Ti2NbN3 (I4/mmm), (001) face, 19.2 Å thick film; rVV10; workfunction: 3.45 eV
fluorite-type CoSi2 (Fm-3m), (111) surface, 12.3 Å film; GGA-PBEsol; workfunction: 5.05 eV; vs lab value: CoSi2 (Fm-3m): work function = 4.4 eV
tetragonal CrB (I41/amd), (110) surface, 4.1 Å film; GGA-PBEsol (remark: doubtful); workfunction: 5.15 eV; vs lab value: CrB (Cmcm): work function = 3.03 eV (298 K)
WTiO4 (Pmn21), (100) surface, 4.3 Å film; GGA-PBEsol; workfunction: 4.39 eV
ZnBi2Se4, As-on-Se substitution (next to 3 Zn) in a sheet, dopant: As, 25%; GGA-PBE (remark: doubtful); workfunction: 5.47 eV
Pd2GeSi (P21/m), (010) surface, 5.2 Å film; GGA-PBE; workfunction: 4.42 eV
SnGeSb2Se2Te3 (Cm), (010) face, 8.9 Å thick film; rev-vdW-DF2 (remark: doubtful); workfunction: 4.82 eV
ordered W0.5Mo0.5N (P3m1), (11-20) face, 4.2 Å thick film; r²SCAN; workfunction: 4.08 eV
TiNbRuAl2 (I4mm), (110) surface, 8.7 Å film; r²SCAN; workfunction: 4.27 eV
Sr2CuO4 (I4/mmm), (001) face, 18.1 Å thick film; GGA-PBE; workfunction: 3.42 eV
TaWMo3 (Cm), (010) face, 4.5 Å thick film; GGA-PBEsol; workfunction: 4.56 eV
monoclinic TiO, (100) face, 5.3 Å thick film; GGA-PBEsol; workfunction: 2.84 eV; vs lab value: TiO (phase not stated): work function = 4.7 eV (photoemission spectroscopy)
ZrTaC2 (R-3m), (11-20) face, 6.4 Å thick film; GGA-PBEsol; workfunction: 3.74 eV
Ni2GeSi (Pmc21), (010) surface, 11.2 Å film; LDA; workfunction: 4.68 eV
PdSeS (P2_1/c), (001) face, 8.7 Å thick film; GGA-PBE; workfunction: 4.72 eV
rock-salt ScN, (001) face, 13.6 Å thick film; GGA-PBE; workfunction: 3.56 eV
TaNbCN (P3m1), (11-20) face, 9.0 Å thick film; GGA-PBE; workfunction: 4.18 eV
C, N substituting for C in a sheet, 1 in 32; r2SCAN+D3(BJ); workfunction: 3.49 eV
TaWMoS6, free-standing 2D crystal; r²SCAN; workfunction: 5.89 eV
W2Mo5 (C2/m), (100) surface, 4.7 Å film; GGA-PBEsol; workfunction: 4.13 eV
orthorhombic PtSi, (001) face, 14.8 Å thick film; GGA-PBEsol; workfunction: 4.79 eV; vs lab value: PtSi (Pnma): work function = 5.4 eV (300 K)
ScInN2 (I41/amd), (001) surface, 4.5 Å film; optB86b-vdW (remark: doubtful); workfunction: 3.97 eV
PtNiSi2 (P4mm), (110) face, 6.9 Å thick film; GGA-PBEsol; workfunction: 5.03 eV
delafossite PdCoO2 (R-3m), (11-20) surface, 5.7 Å film; GGA-PBEsol; workfunction: 4.68 eV; vs lab value: PdCoO2 (R-3m): work function = 7.8 eV (single crystal, (0001) face, scanning tunnelling microscopy)